DFT results

hexagonal VCrAs2Cl2 (space group P-6m2, no. 187), +1% uniaxial deformation along [11-20] by rev-vdW-DF2 => volume 18 A^3/atom
monoclinic TiZr2Hf3N6 (space group Cm, no. 8), -0.5% uniaxial deformation along [100] by PBE => volume 12 A^3/atom
rhombohedral Be4CdS5 (space group R3m, no. 160) by PET-MAD-S 1.6 (machine-learned potential) => volume 16 A^3/atom
Sn3TeSe5 (space group P31m) by PET-MAD-S 1.6 (machine-learned potential) => volume 29 A^3/atom
Ba2SrZr3O9 (space group Cmmm) by PBE => volume 15 A^3/atom
hcp Pt (space group P63/mmc) by MS2 => volume 15 A^3/atom; vs experimental value: Pt (Fm-3m): volume 15.09 Å³/atom (diffraction)
A15 PtNb3 (space group Pm-3n, no. 223), +1.5% equibiaxial strain in (111) by PET-OMAD-S (machine-learned potential) => volume 17 A^3/atom; vs experimental value: unstrained PtNb3 (Pm-3n): volume 17.13 Å³/atom (diffraction)
cubic VTiBe4 (space group F-43m, no. 216), +1.6% equibiaxial strain in (110) by CHGNet 0.3.0 (machine-learned potential) => volume 11 A^3/atom
tetragonal Ni3Co3Fe2 (space group P4mm, no. 99) by MACE-MPA-0 (machine-learned potential) => volume 11 A^3/atom
orthorhombic Sr2K5P3 (space group Fmmm, no. 69) by MACE-MPA-0 (machine-learned potential) => volume 33 A^3/atom
rhombohedral Cd5SeTe4 (space group R3m, no. 160) by PBEsol => volume 33 A^3/atom
rhombohedral MoCrCSi (space group R3m, no. 160) by r2SCAN => volume 12 A^3/atom
triclinic PbAgF6 (space group P-1, no. 2) by WC (remark: doubtful: it relaxed to a cell whose proportions differ from the given one's by over 8%) => volume 15 A^3/atom
orthorhombic FeTb2C4 (space group Ibam, no. 72) by PBE => volume 13 A^3/atom
monoclinic MoMnGe2 (space group P21, no. 4), +1% equibiaxial strain in (001) by PBE => volume 15 A^3/atom
cubic SbF3 (space group Fm-3m, no. 225) by PBEsol => volume 11 A^3/atom; vs experimental value: SbF3 (Ama2): volume 16.76 Å³/atom (diffraction)